First-principles data

At the GW (G0W0 from PBEsol) level, RbPtO6I (P312) (on the lattice of KPtO6I) shows a calculated lowest direct band-gap energy E<sub>dir</sub> of 4.007 eV.
According to r2SCAN, ordered Sn<sub>0.5</sub>Ge<sub>0.5</sub>O<sub>2</sub> (Pmn2<sub>1</sub>) has a calculated lowest direct band-gap energy E<sub>dir</sub> of 1.867 eV.
At the DSH level, ordered Mg<sub>0.75</sub>Zn<sub>0.25</sub>O (P-6m2) (-0.75% biaxial strain in the (0001) plane) shows a calculated lowest direct band-gap energy E<sub>dir</sub> of 6.052 eV.
According to PBE0, SiH (R-3m) has a calculated lowest direct band-gap energy E<sub>dir</sub> of 3.824 eV.
According to optPBE-vdW, Mg2CdZnO4 (P-4m2) (-0.5% uniaxial strain along [001]) has a calculated lowest direct band-gap energy E<sub>dir</sub> of 1.419 eV.
At the HSE06 level, AgAuIn<sub>2</sub>Se<sub>4</sub> (I-4) shows a calculated lowest direct band-gap energy E<sub>dir</sub> of 0.405 eV and a harmonic average of the effective mass of holes over crystal directions of 0.134 mₑ.
According to rVV10, Hf2SnS3Se3 (R3) (on the lattice of Hf2TiS3Se3) (remark: doubtful: the gap is so narrow that the bands may be crossed or inverted) has a calculated lowest direct band-gap energy E<sub>dir</sub> of 0.541 eV.
At the HSE06 level, cubic GaN (+4.5% shear strain between [110] and [001]) shows a calculated lowest direct band-gap energy E<sub>dir</sub> of 2.822 eV. Experiment gives unstrained GaN (zincblende, F-43m) a band gap of 3.3 eV (0 K, direct).
At the HSE12s level, AlVO4 (P2/c) shows a calculated lowest direct band-gap energy E<sub>dir</sub> of 3.191 eV.
At the M05-2X level, orthorhombic AgCNS (-3% biaxial strain in the (001) plane, other dimensions held) shows a calculated lowest direct band-gap energy E<sub>dir</sub> of 6.095 eV.
According to rVV10, In2GaF5 (I4mm) (+2% uniaxial strain along [110]) has a calculated lowest direct band-gap energy E<sub>dir</sub> of 2.655 eV.
According to WC, ScSbO4 (Cmmm) (+1.6% uniaxial strain along [010]) has a calculated lowest direct band-gap energy E<sub>dir</sub> of 1.411 eV.
According to DD-RSH-CAM, BaMgAsBr (P4/nmm) has a calculated lowest direct band-gap energy E<sub>dir</sub> of 2.268 eV.
According to HSE06, Rb<sub>2</sub>CaThO<sub>4</sub> (P2/m) (+3.6% biaxial strain in the (010) plane, other dimensions held) has a calculated lowest direct band-gap energy E<sub>dir</sub> of 4.315 eV.
According to HSE06, ZnO (F-43m) (+1.6% biaxial strain in the (110) plane) has a calculated lowest direct band-gap energy E<sub>dir</sub> of 2.127 eV. When unstrained ZnO (zinc blende, F-43m) is measured, the band gap is 3.27 eV.
According to evGW0@PBEsol, pyrite-type MgO<sub>2</sub> (-1% biaxial strain in the (001) plane) has a calculated lowest direct band-gap energy E<sub>dir</sub> of 8.118 eV. When MgO2 (Pa-3) is measured, the optical gap is 4.41 eV (nanostructure, UV-Vis absorption).